SiO2 (space group P6222) | DFT (r2SCAN) | V/N 13.6 Å3/atom; vs observed: volume = 13.23 Å³/atom (diffraction)